DFT results

- tetragonal Ca3MgCu2 [No. 123], ε_biax = +0.5% in the (100) plane: r2SCAN lattice constant c 11.95 Å, density 2.980 g/cm³, mean distance to the nearest neighbour 3.134 Å, shortest distance from Ca to its first shell of neighbours 3.049 Å, longest distance from Ca to its first shell of neighbours 3.088 Å
- Be3Zn2SeTe4 [R3m], -1.5% uniaxial strain along [11-20]: PBEsol lattice constant c 49.54 Å, density 5.386 g/cm³, mean distance to the nearest neighbour 2.400 Å, shortest distance from Zn to its first shell of neighbours 2.453 Å, longest distance from Zn to its first shell of neighbours 2.620 Å, mean transverse strain 0.361 %
- NaCu3Se2 [P-3m1]: r2SCAN (remark: doubtful: two programs disagree under PBEsol) lattice constant c 6.116 Å
- orthorhombic InHBr [No. 71]: PBEsol (remark: doubtful) lattice constant c 15.35 Å
- infinite-layer SrCuO2 [No. 123], uniaxially strained by +1.5% along [100]: r2SCAN lattice constant c 3.443 Å, density 5.743 g/cm³, mean distance to the nearest neighbour 2.114 Å, shortest distance from Cu to its first shell of neighbours 1.940 Å, longest distance from Cu to its first shell of neighbours 1.982 Å, mean transverse strain -0.419 % [experiment: unstrained SrCuO2 (Cmcm): density 5.32 g/cm³ (single crystal, X-ray density); unstrained SrCuO2 (P4/mmm): a = 3.926, c = 3.432 Å (powder)]
- trigonal MgAs2O6 [No. 162], uniaxially strained by -1.6% along [11-20]: HSE06 lattice constant c 4.573 Å, density 5.055 g/cm³, mean distance to the nearest neighbour 1.845 Å, shortest distance from O to its first shell of neighbours 1.807 Å, longest distance from O to its first shell of neighbours 1.823 Å, mean transverse strain 0.444 %
- MgInAlSe4 [I-4], +1.5% biaxial strain in the (110) plane: r2SCAN lattice constant c 11.11 Å, density 4.082 g/cm³, mean distance to the nearest neighbour 2.458 Å, shortest distance from In to its first shell of neighbours 2.606 Å, longest distance from In to its first shell of neighbours 2.616 Å, strain normal to the (110) plane -1.059 %
- tetragonal VNbO5 [No. 129]: HSE06+D3 (remark: doubtful: two programs disagree under rVV10) lattice constant c 4.235 Å
- monoclinic As2Te2Se [No. 11]: r2SCAN (remark: doubtful) lattice constant c 12.73 Å, β of the conventional cell 91.19 °
- hexagonal Al4SiC4 [No. 186], uniaxially strained by +2.25% along [11-20]: r2SCAN lattice constant c 21.64 Å, density 2.992 g/cm³, mean distance to the nearest neighbour 1.937 Å, shortest distance from Al to its first shell of neighbours 1.909 Å, mean transverse strain -0.441 % [experiment: unstrained Al4SiC4 (hexagonal, P63mc): density 3.03 g/cm³; unstrained Al4SiC4 (hexagonal, P63mc): a = 3.28, c = 21.7 Å (X-ray diffraction)]
- V2AlC MAX phase [P63/mmc], -1.5% biaxial strain in the (10-10) plane: r2SCAN lattice constant c 12.92 Å, density 5.056 g/cm³, mean distance to the nearest neighbour 2.168 Å, shortest distance from V to its first shell of neighbours 1.996 Å, longest distance from V to its first shell of neighbours 2.014 Å, strain normal to the (10-10) plane 0.876 % [experiment: unstrained V2AlC (MAX phase, P63/mmc): a = 2.91, c = 13.1 Å (single crystal), density 4.87 g/cm³ (single crystal, theoretical density from lattice constants)]
- GePTe3 [R-3], +3% biaxial strain in the (0001) plane: rVV10 (remark: doubtful) lattice constant c 20.64 Å, shortest distance from Te to its first shell of neighbours 2.690 Å, longest distance from Te to its first shell of neighbours 2.697 Å
- SnHgS2 [P3m1], +1% uniaxial strain along [11-20]: HSE06 (remark: doubtful: two programs disagree under PBEsol) lattice constant c 10.52 Å
- trigonal Pd2Tl3 [No. 164], ε_biax = -0.8% in the (10-10) plane: r2SCAN lattice constant c 5.606 Å, density 12.41 g/cm³, mean distance to the nearest neighbour 2.801 Å, shortest distance from Pd to its first shell of neighbours 2.789 Å, longest distance from Pd to its first shell of neighbours 3.186 Å, strain normal to the (10-10) plane 1.030 %
- Mg2Cd3Te5 [I-4m2], +1.6% uniaxial strain along [100]: r2SCAN lattice constant c 32.09 Å, density 4.882 g/cm³, mean distance to the nearest neighbour 2.818 Å, shortest distance from Cd to its first shell of neighbours 2.839 Å, longest distance from Cd to its first shell of neighbours 2.851 Å, mean transverse strain -0.551 %
- tetragonal Si2CGe [No. 115], uniaxially strained by -0.5% along [100]: r2SCAN lattice constant c 9.951 Å, density 3.887 g/cm³, mean distance to the nearest neighbour 2.106 Å, shortest distance from Ge to its first shell of neighbours 2.287 Å, longest distance from Ge to its first shell of neighbours 2.303 Å, mean transverse strain 0.108 %
- trigonal HgAsP [No. 156]: PBEsol (remark: doubtful) lattice constant c 7.146 Å
- MgAg2SnTe4 [I-4], -1.2% uniaxial strain along [100]: HSE06 lattice constant c 12.83 Å, density 5.356 g/cm³, mean distance to the nearest neighbour 2.785 Å, shortest distance from Mg to its first shell of neighbours 2.795 Å, longest distance from Mg to its first shell of neighbours 2.796 Å, mean transverse strain 0.487 %
- MgSnN2 [I-42d], +1% uniaxial strain along [100]: r2SCAN lattice constant c 9.530 Å, density 5.081 g/cm³, mean distance to the nearest neighbour 2.081 Å, shortest distance from N to its first shell of neighbours 2.077 Å, longest distance from N to its first shell of neighbours 2.096 Å, mean transverse strain -0.371 %
- Zn2Hg4Se5Te [P3m1], +2% biaxial strain in the (10-10) plane: r2SCAN lattice constant c 21.78 Å, density 7.027 g/cm³, mean distance to the nearest neighbour 2.603 Å, shortest distance from Te to its first shell of neighbours 2.685 Å, longest distance from Te to its first shell of neighbours 2.805 Å, strain normal to the (10-10) plane -2.175 %
- MgAl2GeN4 [I-42m], +1.5% biaxial strain in the (100) plane: r2SCAN lattice constant c 8.851 Å, density 3.843 g/cm³, mean distance to the nearest neighbour 1.909 Å, shortest distance from N to its first shell of neighbours 1.879 Å, longest distance from N to its first shell of neighbours 2.063 Å, strain normal to the (100) plane -1.617 %
- monoclinic AlGaP2O8 [No. 8]: r2SCAN (remark: doubtful: two programs disagree under PBEsol) lattice constant c 7.419 Å
- hexagonal MoN [No. 194], ε_biax = +2.4% in the (10-10) plane: r2SCAN lattice constant c 11.66 Å, density 8.847 g/cm³, mean distance to the nearest neighbour 2.163 Å, shortest distance from Mo to its first shell of neighbours 2.138 Å, longest distance from Mo to its first shell of neighbours 2.254 Å, strain normal to the (10-10) plane -1.457 % [experiment: unstrained MoN (phase not stated): density 9180 kg/m³]
- orthorhombic TaHf2MoCo2 [No. 42]: r2SCAN (remark: doubtful: two programs disagree under PBEsol) lattice constant c 8.626 Å